DFT results

FMnSbSr in P4/nmm ((001) biaxial strain, ε_∥ = +1.5%, ε_⊥ = 0) was studied in DFT (PBE), where its largest spin moment on one atom equals 4.340 μB.
Within DFT-LDA, Al₄SSe₂Te in P3m1 is found to have a hole mass (harmonic mean over directions) of 0.306 m_e.
Within DFT (PBE), Sc5AlN6 in P2/m (-1% uniaxial strain along [001]) (remark: doubtful: the gap is so narrow that the bands may be crossed or inverted) is found to have a calculated smallest direct gap of 0.051 eV.
Within PET-OMAD-S (machine-learned potential), Ge₇Pb₅ in P3 is found to have a volume of 30.0 Å³ per atom.
Within DFT (PBEsol), La2AuGe3Si3 in Amm2 (at 2 GPa) is found to have a density of states within about 0.2 eV of the Fermi level of 0.259 states/eV per atom.
CoCrSeTe in P3m1 was studied in PW91, where its density of states within about 0.2 eV of the Fermi level equals 0.444 states/eV per atom, its mean Fermi velocity equals 2.810 10⁵ m/s, its spin polarisation near the Fermi level equals 28.03 % and its largest spin moment on one atom equals 3.047 μB.
Within MACE-MPA-0 (machine-learned potential), LiPtSi in F4̄3m ((001) biaxial strain, ε_∥ = +3%, ε_⊥ = 0) (remark: without LO-TO splitting) is found to have a highest zone-center phonon of 396 cm⁻¹.
Within DFT-LDA, CuPt-type AsGa₂Sb (-3% axial strain in the [0001] direction) is found to have a density of states within about 0.2 eV of the Fermi level of 0.038 states/eV per atom.
Co₄Cu₂IrNi in P2/m was studied in DFT (PBEsol), where its mean distance from the Ir site to its 12 nearest neighbours equals 2.536 Å.
Within PBE+D3, GeMg₂N₄Si in Pc ((010) biaxial strain, ε = +0.75%) is found to have an energy relative to the unstrained cell of 1.220 meV/atom and a mean in-plane stress, positive in tension of 2.233 GPa.
Within rev-vdW-DF2, Se₆Ta₃Te₂W in P3m1 is found to have a volume of 23.0 Å³ per atom.
cubic BaSnO3 in Pm-3m was studied in optB88-vdW, where its volume equals 14.9 Å³ per atom. Experimentally, it has a volume of 13.87 Å³/atom (diffraction).
Within DFT (PBE), Al₂LaO₆Y in R32 ((0001) biaxial strain, ε = -1.5%) is found to have an electron effective mass of 1.20 electron masses.
Mn₅Nb₄Ni₃ in P6̄m2 was studied in DFT (PBE), where its lattice constant a equals 4.828 Å and its lattice constant c equals 7.805 Å.
Within DFT (PBEsol), GaInMgO₄ in R3m ((0001) biaxial strain, ε = -3%) is found to have an energy relative to the unstrained cell of 19.74 meV/atom and a mean in-plane stress, positive in tension of -9.228 GPa.
AgCl₂Na in R3̄m was studied in DFT (PBE), where its formation energy equals -1.13 eV per atom.
Within PBE+D3(BJ), demicheleite-(Br) (bismuth sulfide bromide) ((100) biaxial strain, ε = -4.5%) is found to have a lowest optical phonon at the zone centre (negative if imaginary) of 28.94 cm⁻¹, a mean electronic relative permittivity of 9.286 and a long-wavelength refractive index (mean over directions) of 3.047.
orthorhombic silicon diselenide in Ibam was studied in PET-OMat-S+D3(BJ) (machine-learned potential) (remark: without LO-TO splitting), where its highest zone-center phonon equals 489 cm⁻¹. Experimentally, it has a highest zone-centre phonon of 515 cm⁻¹ (bulk chain structure of edge-sharing tetrahedra, Raman).
AgAl₂Cu in P4mm was studied in rev-vdW-DF2, where its density equals 6.118 g/cm³, its mean distance to the nearest neighbour equals 2.682 Å, its lattice constant a equals 2.806 Å, its lattice constant c equals 7.771 Å and its mean distance from the Al site to its first shell of neighbours equals 2.843 Å.
Within MACE-MPA-0 (machine-learned potential), WCoCu in P3112 is found to have a formation energy of 0.23 eV per atom.
Within PET-MAD-S 1.6 (machine-learned potential), Ca₂Cl₇Rb₃ in I4/mmm ((110) biaxial strain, ε_∥ = +2%, ε_⊥ = 0) is found to have an energy relative to the unstrained cell of 3.678 meV/atom and a mean in-plane stress, positive in tension of 0.867 GPa.
Within MACE-MPA-0 (machine-learned potential), CoFeNi in Amm2 ((001) biaxial strain, ε = -1.5%) is found to have a volume of 11.2 Å³ per atom.
Ruddlesden-Popper Sr2TiO4 in I4/mmm was studied in r2SCAN meta-GGA (remark: doubtful), where its electron effective mass equals 0.65 electron masses.
Within DFT (PBEsol), FeSeTe in Pmn2₁ (remark: doubtful: the gap is so narrow that the bands may be inverted) is found to have a hole mass (harmonic mean over directions) of 0.527 m_e.